Formula	Symmetry	System	experiment	Functional	Remark	Result
Ni₂Fe₃Mn₂	I4mm	biaxially strained by -1% in the (110) plane	-	DFT (PBEsol)	doubtful	cell length a 2.436 angstrom; cell length c 24.36 angstrom; theoretical density 9.075 g/cm^3; average nearest-neighbor distance 2.409 angstrom; shortest Ni–neighbor distance in the first coordination shell 2.433 angstrom; longest Ni–neighbour distance in the first coordination sphere 2.483 angstrom
Sn₂Cd₃SeTe₄	Imm2	-	-	mTASK	-	theoretical band gap E_g 0.00 eV
C₆H₃F₅O₃Se	P1̄	under 1 GPa pressure	-	HSE06+D3(BJ)	-	wavenumber of the lowest-lying optical phonon at the Brillouin zone centre (negative if imaginary) 19.75 cm^-1
CaK₂Br₄	I4/mmm	-	-	rMS-RPBEl	-	directional harmonic mean hole mass ⟨1/m_h*⟩⁻¹ 2.406 m0
SnNb₂Ca₂Ge	Cmcm	uniaxial strain ∥ [010]: +0.5%	-	SevenNet-l3i5 (machine-learned potential)	-	E_strain 0.123 meV atom⁻¹; uniaxial stress (+ tensile, − compressive) 0.335 GPa
Sn₂PdCa	Cmcm	same cell size and shape as BaPdSn₂	-	r2SCAN meta-GGA	-	average nearest-neighbor distance 2.897 angstrom; Ca-site bond length averaged over the 15 nearest neighbours 3.688 angstrom
NbSeS	P3̄m1	P3̄m1 ordering, 12% unlike pairs	-	MS0	-	density of states within about 0.4 eV of the Fermi energy 0.513 states/eV per atom
GaAlPAs	Pmm2	-2% biaxial strain in the (001) plane	-	sX-LDA	-	theoretical minimum vertical band gap 1.817 eV
Rh₂CoSe₄	C2/m	+1.8% [001]/[010] shear strain	-	BEEF-vdW	-	density of states within about 0.2 eV of the Fermi energy 0.659 states/eV per atom; spin polarisation near the Fermi level -17.69 %; maximum local spin moment 0.667 Bohr magnetons
VCsS₂O₈	C2/m	-	-	PET-OMat-S (machine-learned potential)	-	volume 16.4 Å^3/atom
WYO₄	I4₁/a	-	-	PET-MAD-S 1.6 (machine-learned potential)	-	volume 12.6 Å^3/atom
WTa₂Ge₂	P4/mbm	biaxially strained by +1.5% in the (001) plane	-	DFT-LDA	-	density of states within about 0.2 eV of the Fermi energy 0.568 states/eV per atom; E_strain 7.218 meV atom⁻¹; average in-plane stress (σ_xx + σ_yy)/2 (tensile > 0) 4.649 GPa
Pt3Ni3GeSi5	P4mm	-	-	SCAN	-	density of states within about 0.4 eV of the Fermi energy 0.267 states/eV per atom
BiSbS₄	P1	P1 ordering, 50% unlike pairs	-	B1WC	-	theoretical band gap E_g 1.67 eV
RhIr₃La₂Ge₄	P4̄m2	under 10 GPa pressure	-	DFT (PBEsol)	-	volume 17.4 Å^3/atom
molybdenum disulfide	R3̄m	-	MoS2 (R3m): volume = 17.68 Å³/atom (diffraction)	r²SCAN+rVV10	-	volume 19.6 Å^3/atom